As measured, Ba (Im-3m) has a volume of 62.50 Å³/atom (5 K, diffraction). Calculations on Ba [Fm-3m] with r2SCAN meta-GGA yield a volume of 67.1 Å³/atom.
Experiment gives Cu2GeSe3 (tetragonal) a density of 5.57 g/cm³ (experimental, not X-ray). Calculations on Cu₂GeSe₃ [Pm] with DFT (PBE) yield a density of 5.33 g/cm³, an energy above competing phases of 68 meV/atom, a cohesive energy of 3.29 eV/atom and a states at Fermi level of 0.34 per eV per atom.
Calculations on CaCuFeNaO₄ [Pmmm] with r²SCAN+U yield a largest atomic moment of 2.66 μB, a magnetisation of 0.00 T and a lead of parallel spins over the best other order of -4.4 meV per magnetic atom.
With r2SCAN meta-GGA, we obtain for Co₄Si [R-3m] a volume of 10.7 Å³/atom.
With r²SCAN+U, we obtain for 4H-SrMnO3 [P63/mmc] (element: Li) a mean binding energy of Li in the voids of 1.51 eV per atom, a mean voltage on filling with Li of 1.51 V, a swelling on filling with Li of 4.9 %, a Li atoms taken up per formula unit of 0.25 and an energy above rivals once filled with Li of 46 meV per atom.
With r2SCAN meta-GGA, we obtain for Ca₂Ge₃Pt [P6/mmm] a density of 6.25 g/cm³, an energy above competing phases of -40 meV/atom, a cohesive energy of 4.40 eV/atom and a states at Fermi level of 0.23 per eV per atom.
Calculations on Au₄In₃Sn₅ [P-43m] with r2SCAN meta-GGA yield a net moment of 0.00 μB/atom.
Calculations on BiFS [P6₃/mmc] with r2SCAN meta-GGA yield a density of 6.63 g/cm³, an energy above competing phases of 37 meV/atom and a cohesive energy of 3.40 eV/atom.
With HSE06+D3, we obtain for Hg₃C₂H₂ [I2₁3] a theoretical band gap of 3.89 eV.
With DFT (PBE), we obtain for Cl₃Cs₄ [P4/mmm] a volume of 52.1 Å³/atom.
With r²SCANh, we obtain for BaLu₂O₅Zn [Immm] a theoretical band gap of 3.64 eV.
When TlBr (Pm-3m) is measured, the band gap is 2.68 eV. With HSE06 hybrid DFT, we obtain for TlBr [R3m] a theoretical band gap of 2.77 eV.